Calculated properties

BaNa2S2 (P-3m1) / LDA / atomic volume 25.6 Å³ per atom
PbLi2NAs (P4/mmm) / PBE+D3(BJ) / atomic volume 15.7 Å³ per atom
NbTiO4 (I-4m2), +0.75% uniaxial strain along [100] / GGA-PBE / atomic volume 12.6 Å³ per atom
cubic LaAlO3 (Pm-3m), -0.8% biaxial strain in the (001) plane / GGA-PBE / atomic volume 11.0 Å³ per atom [measured: unstrained LaAlO3 (Pm-3m): volume 11.11 Å³/atom (diffraction)]
ordered Ba0.5Sr0.5TiO3 (Pmm2) / rigid-ion Morse (force field) (remark: doubtful) / atomic volume 12.4 Å³ per atom
ordered ZnSe0.5Te0.5 (R3m) / MACE-MPA-0 (machine-learned potential) / atomic volume 26.7 Å³ per atom
μ-Co6Nb7 / GGA-PBE / atomic volume 14.3 Å³ per atom
GaAuBa2H8 (P4mm) / PBE+D3(BJ) / atomic volume 13.2 Å³ per atom
WTi (P2_1/m), +1% biaxial strain in the (001) plane / r²SCAN / atomic volume 16.2 Å³ per atom
ordered GaP0.5As0.5 (P3m1), -3% biaxial strain in the (10-10) plane / GFN1-xTB (tight binding) / atomic volume 22.3 Å³ per atom
GeAs2S2Te2 (Cm) / r²SCAN / atomic volume 28.0 Å³ per atom
T-phase FeBiO3 / rev-vdW-DF2 / atomic volume 13.1 Å³ per atom [measured: FeBiO3 (R3c): volume 12.46 Å³/atom (298 K, diffraction)]
TaMoSe4 (P-6m2), +2.4% biaxial strain in the (0001) plane / LDA / atomic volume 20.8 Å³ per atom
Ti2ZrSr3O9 (P4/mmm), -3% biaxial strain in the (001) plane / rigid-ion Morse (force field) / atomic volume 12.5 Å³ per atom
GaBAs2 (R3m), +1% biaxial strain in the (10-10) plane / GGA-PBEsol / atomic volume 18.4 Å³ per atom
TaK3O8 (I-42m) / PET-OMAD-S (machine-learned potential) / atomic volume 15.0 Å³ per atom